Computed values

When MnB2 [#191] (+1.2% uniaxial deformation along [0001]) is calculated with r²SCAN, the net spin moment is 0.00 μB/atom. In experiments on unstrained MnB2 (AlB2 type, P6/mmm), the saturation moment per atom is 0.0833 μB (bulk magnetic measurements).
When Sr4Sn3O10 [#139] ((100)-plane biaxial strain: +2.4%) is calculated with rigid-ion Morse (force field), the volume is 14.6 Å³ per atom.
When Li2ReI6 [#162] is calculated with LDA (remark: not the ground state), the net spin moment is 0.33 μB/atom.
We ran LDA on CdHgSTe [P3m1] and found that its lowest optical phonon frequency at Γ (imaginary shown as negative) is 22.75 cm⁻¹.
We ran GGA-PBEsol on Co4AgTi5 [#123] (remark: doubtful) and found that its density of states within about 0.2 eV of the Fermi energy is 1.129 states/eV per atom and its electron spin polarization in an energy window around EF is 16.60 %.
When Fe6AlSnC2 [P4/mmm] (P4/mmm order with 67% unlike pairs) is calculated with PET-OMat-S (machine-learned potential), the ΔE relative to the Fm-3m configuration is -5.155 meV per atom.
We ran sX-LDA on Li2PbSn [F-43m] and found that its volume is 23.5 Å³ per atom.
We ran HISS on infinite-layer YNiO2 (remark: doubtful) and found that its stiffness matrix element C44 is 23.76 GPa, its largest local magnetic moment (spin contribution) is 0.971 Bohr magnetons, its Poisson's ratio (Hill) is 0.330, its aggregate compressional wave velocity VP is 6.410 km/s, its transverse wave speed cT in a polycrystalline solid is 3.227 km/s and its Debye temperature (elastic) is 476.6 K.
When C5Cl2BrI2N [P21/c] is calculated with rVV10 (remark: doubtful), the electron effective mass m* is 0.90 m₀.
When SrZnSn [P-6m2] (on the lattice of SrAgSn) is calculated with HSE, the density of states within about 0.2 eV of the Fermi energy is 0.478 states/eV per atom.
We ran LDA on Pd3In2Sn3 [#166] and found that its density of states within about 0.2 eV of the Fermi energy is 0.349 states/eV per atom.
We ran GGA-PBEsol on MgTiO3 [#167] and found that its volume is 10.2 Å³ per atom. In experiments on MgTiO3 (R-3), the volume is 10.25 Å³/atom (diffraction).
We ran WC+SOC on InB2P2Sb [#156] (fixed GaB2P2Sb cell) and found that its calculated band-gap energy is 0.00 eV.
When Na2H11PO8 [#31] is calculated with r2SCAN+D3(BJ), the length of lattice vector a is 7.062 Å, the b is 6.394 Å, the lattice parameter c is 8.994 Å, the theoretical density is 1.766 g/cc, the mean NN distance is 1.215 Å and the min. H–1NN distance is 0.976 Å. Experiment gives it a = 7.19, b = 6.447, c = 9.23 Å (diffraction, on the paper's own axes).
We ran r2SCAN+D3(BJ) on Ca2PbBr6 [#162] and found that its bulk modulus K is 16 GPa.
When Hg3Zn3Se4Te2 [#8] ((100)-plane biaxial strain: -0.8%) is calculated with HSE, the calculated band-gap energy is 0.79 eV.
We ran r²SCAN on BaPd2S4 [#11] ((001)-plane biaxial strain: +1.6%) (remark: doubtful) and found that its hole eff. mass (directional harmonic avg.) is 1.326 m₀.
When PbSrTi2O6 [#123] (P = 2 GPa) is calculated with mBJ (remark: doubtful), the electron effective mass m* is 0.83 m₀.
When ScZrTaO6 [#102] (P = 20 GPa) is calculated with GGA-PBEsol, the calculated minimum direct band gap is 3.591 eV.
We ran GGA-PBEsol on Sn4PbTe5 [#139] and found that its formation energy is -0.31 eV per atom.
When MnP-type ZrTe is calculated with GGA-PBEsol, the density of states within about 0.2 eV of the Fermi energy is 0.409 states/eV per atom.
We ran HSE on Cu4Ni2SiGeO10 [#8] (+0.75% uniaxial deformation along [001]) and found that its largest local magnetic moment (spin contribution) is 1.735 Bohr magnetons.
We ran r²SCAN on TiRh4Al5 [#123] ((001)-plane biaxial strain: -0.75%) and found that its density of states within about 0.2 eV of the Fermi energy is 0.321 states/eV per atom, its strain-induced change in total energy is 1.345 meV per atom and its average of the two in-plane principal stresses (tension taken as positive) is -2.000 GPa.
When Ta6PtAl2 [#189] is calculated with MACE-MPA-0 (machine-learned potential), the formation energy is -0.19 eV per atom.
When Ag2POF5 [#44] is calculated with SevenNet-0+D3(BJ) (machine-learned potential), the formation energy is -1.70 eV per atom.
We ran r2SCAN+rVV10 on SnZn4Se4Te [#160] and found that its theoretical density is 6.530 g/cc, its mean NN distance is 2.693 Å, its length of lattice vector a is 3.888 Å, its lattice parameter c is 48.02 Å and its average distance from the Zn site to its 6 nearest neighbors is 2.712 Å.
We ran r²SCAN on CdS [#63] and found that its calculated band-gap energy is 0.81 eV. When CdS (wurtzite, zincblende) is measured, the band gap is 2.42 eV (300 K, direct).
We ran PBEsol+SOC on Fe5Si [#164] and found that its net spin moment is 1.57 μB/atom.
We ran HISS on HfZrTi2S4Se4 [#12] (P = 2 GPa) and found that its calculated band-gap energy is 0.69 eV.
We ran PET-OMat-S (machine-learned potential) on V3WGe8 [#71] and found that its Voigt–Reuss–Hill shear modulus is 103.3 GPa, its isotropic Young's modulus in the Voigt–Reuss–Hill (VRH) scheme is 248.8 GPa, its Poisson's ratio (Hill) is 0.204, its aggregate compressional wave velocity VP is 5.741 km/s, its transverse wave speed cT in a polycrystalline solid is 3.501 km/s and its Debye temperature (elastic) is 466.1 K.
We ran HSE on Tl2SeCl4Br2 [#139] ((001)-plane biaxial strain: -1.5%) and found that its calculated band-gap energy is 2.92 eV.
When LaLuAl2O6 [#123] is calculated with OFR2, the hole eff. mass (directional harmonic avg.) is 0.827 m₀.